DFT results

orthorhombic Cu2SiS3 (Fdd2, No. 43); DFT (PBEsol); volume 17.1 Å³ per atom
Ba2Cu2SSe2 (C2/m), Ni substituting for Cu, 1 in 8; DFT-LDA (remark: doubtful: it includes the strain energy of another functional's geometry); substitution energy 1.01 eV
MgTeMoO6, 2D slab; HSE06 hybrid DFT; theoretical widest gap near the Fermi level 4.356 eV; theoretical gap between filled and empty levels 4.356 eV
BaLaSi2 (Cmcm), (100) surface, 6.8 Å film; r2SCAN meta-GGA; mean distance to the nearest neighbour 2.832 Å; distance between the film's outermost nuclei 5.374 Å; shortest distance between two atoms 2.360 Å
Cs2IrPdO6 (P-3m1); r2SCAN meta-GGA (remark: not the ground state); lattice constant a 6.365 Å; lattice constant c 5.276 Å
AuInBi (P3m1); DFT (PBEsol); lowest optical phonon at the zone centre (negative if imaginary) 27.78 cm⁻¹
monoclinic Sn3Si3N8 (Cc, No. 9); MACE-MPA-0 (machine-learned potential); shear modulus (Hill average) 58.73 GPa; Young's modulus (Hill average) 154.4 GPa; highest zone-centre vibration of the computed cell 867.2 cm⁻¹; Poisson's ratio (Hill average) 0.314; Vickers hardness (empirical estimate) 8.869 GPa; longitudinal speed of sound in a polycrystal 6.730 km/s
W (Pm-3n), (311) surface, 5.9 Å film; HSE06 hybrid DFT; theoretical band gap 0.00 eV [lab value: bulk W (β, Pm-3n): band gap 0 eV (a metal, no gap)]
(100)-oriented tetragonal MgLa2N2 surface (I4/mmm, No. 139), slab thickness = 9.3 Å; HISS+SOC; work function 2.47 eV
monoclinic Ba2ThCu2Se5 (C2/m, No. 12); HSE06 hybrid DFT; theoretical band gap 1.57 eV
SrLa2P (R3m); HSE06 hybrid DFT; density of states within about 0.2 eV of the Fermi level 1.121 states/eV per atom; mean Fermi velocity 2.292 10⁵ m/s
triclinic Sc4ZrO (P-1, No. 2), neutral Zr self-interstitial, 36 atoms per supercell; r²SCAN+SOC; density of states within about 0.4 eV of the Fermi level 0.999 states/eV per atom
(11-20)-oriented rhombohedral Sc4Pt2CuZn surface (R-3m, No. 166), slab thickness = 9.2 Å; r2SCAN meta-GGA; surface energy 1.35 J/m²
γ-TeO2 (P2_12_12_1, No. 19); DFT (PBEsol); theoretical smallest direct gap 3.022 eV [lab value: TeO2 (alpha-TeO2 (paratellurite), P41212): smallest direct gap 3.79 eV (powder, diffuse reflectance spectroscopy)]
(001)-oriented cubic RaTe surface (Fm-3m, No. 225), slab thickness = 10.7 Å; DFT (PBEsol); surface energy 0.27 J/m²
cubic Au4In7Bi (P-43m, No. 215), Bi-site Sn, substituted fraction x = 1/4; r2SCAN meta-GGA; lattice constant a 6.630 Å; mean distance from the doped site to its 10 nearest neighbours 3.123 Å; change in volume per atom -0.749 %
tetragonal LiUN2 (I4_1/amd, No. 141); DFT (PBEsol); density of states within about 0.2 eV of the Fermi level 0.773 states/eV per atom; spin polarisation near the Fermi level 95.68 %; largest spin moment on one atom 0.797 μB
monoclinic WMo3Se4Te4 (Cm, No. 8), 2D slab, 1 monolayer; r²SCAN+D3(BJ); formation energy -0.36 eV per atom
(100)-oriented orthorhombic AgCuF3 surface (Pnma, No. 62), slab thickness = 5.5 Å; HISS (remark: doubtful: the cells may differ in a second way, such as a distortion that only some of them made, so their differences needn't come from the stated change); theoretical band gap 3.92 eV
orthorhombic perovskite SrNbO3; SevenNet-0 (machine-learned potential); volume 13.6 Å³ per atom [lab value: volume 13.07 Å³/atom (diffraction)]
orthorhombic CaCuIn2 (Cmcm, No. 63), Ca-site Sr, substituted fraction x = 1/8; r²SCAN+SOC (remark: doubtful: it includes the strain energy of another functional's geometry); substitution energy 0.16 eV
Ca4Pd2Au (R-3m); vdW-DF3-opt1; theoretical band gap 0.00 eV
rhombohedral Ga4Al4P7As (R3m, No. 160), neutral Al on the Ga site (site 3 of 4), vs. pure elements, 48 atoms/cell; PET-OMat-S (machine-learned potential); formation energy -0.41 eV
monoclinic fergusonite LuNbO4, O-site S (3-fold site), substituted fraction x = 1/16; SevenNet-l3i5 (machine-learned potential); substitution energy 4.09 eV
orthorhombic YRu2GeC (Cmcm, No. 63), neutral C self-interstitial, 30 atoms per supercell; DFT (PBEsol); density of states within about 0.4 eV of the Fermi level 0.486 states/eV per atom
monoclinic TaSn3SSe7 (Pm, No. 6); r²SCAN+D3(BJ); formation energy -0.56 eV per atom
tetragonal Mo3Ge2Si4 (I4/mmm, No. 139); DFT (PBEsol); elastic constant C33 469.8 GPa; elastic constant C44 190.2 GPa; Poisson's ratio (Hill average) 0.167
(100)-oriented tetragonal YSc2Sb3 surface (I4/mmm, No. 139), slab thickness = 8.4 Å; DFT (PBEsol); surface energy 1.11 J/m²
SrAlGa5 (P4mm); optB88-vdW (remark: doubtful: it includes the strain energy of another functional's geometry); energy of mixing from SrGa6 and SrAl6 in the P4/mmm structure -0.384 meV/atom
orthorhombic Ir2NiCu2Al5 (Amm2, No. 38); HSE06 hybrid DFT; theoretical band gap 0.00 eV
Y3PtAu2In3 (P-62m), (10-10) surface, 13.3 Å film; vdW-DF3-opt1; theoretical band gap 0.00 eV
tetragonal MgCdHgTe3 (P-4m2, No. 115), neutral Hg self-interstitial, vs. pure elements, 24 atoms/cell; SG4; formation energy 1.04 eV